Simulation summary

Nb₅MoN₆ (Cmmm) by DFT-PBE -> density of states within about 0.4 eV of the Fermi energy 0.511 states/eV per atom
MoCoSr₂O₆ (Fm3̄m), at 2 GPa by vdW-DF-cx -> net magnetization 0.1 μB per atom
In4GaP2Sb3 (R3m) by PET-OMat-S (machine-learned potential) -> G_H 22.01 GPa, E_Hill 56.47 GPa, Poisson's ratio (Hill) 0.283, Vickers hardness H_V from an empirical formula 3.324 GPa, longitudinal wave velocity of the polycrystalline aggregate 3.768 km s⁻¹, polycrystalline shear wave velocity 2.073 km s⁻¹
Al₂Nb₃Ti₃C₄ (P3̄m1), (101̄0) plane strained biaxially by +3% by MS2 -> density of states within about 0.4 eV of the Fermi energy 0.323 states/eV per atom
wurtzite BeO (P63mc), +0.8% biaxial strain in the (10-10) plane by MACE-MPA-0 (machine-learned potential) -> V/N 7 Å3/atom; vs experiment: unstrained BeO (P63mc): volume 6.90 Å³/atom (diffraction)
Ga₂InBiO₆ (P3̄m1) by MACE-MPA-0 (machine-learned potential) -> V/N 13 Å3/atom
Cu₂Ru (Fm3̄m) by PET-OMat-S (machine-learned potential) (remark: without LO-TO splitting) -> highest phonon wavenumber at q = 0 (without LO–TO splitting) 210 1/cm
Nb₃WSTe₇ (Pm) by DFT (r2SCAN) -> density of states within about 0.4 eV of the Fermi energy 0.532 states/eV per atom
PbSi (F4̄3m) by DFT-PBE (remark: without LO-TO splitting) -> highest phonon wavenumber at q = 0 (without LO–TO splitting) 271 1/cm
CoFeB₂ (I4̄m2) by DFT-PBE -> net magnetization 0.4 μB per atom
Hf₂ZnMgO₆ (R3) by HSE03 -> calculated VBM–CBM gap 5.8 eV
Si4GeSn3 (P2) by vdW-DF (remark: doubtful: it includes the strain energy of another functional's geometry) -> formation energy 0.2 eV/atom